Cd₁₃Cs [Fm3̄c] was studied in DFT (r2SCAN), where its average volume per atom equals 24.2 Å³/atom. CaZnSn [P63mc] was studied in DFT (r2SCAN), where its average volume per atom equals 23.6 Å³/atom. Measurements on CaZnSn (P63mc) find a volume of 23.86 Å³/atom (diffraction).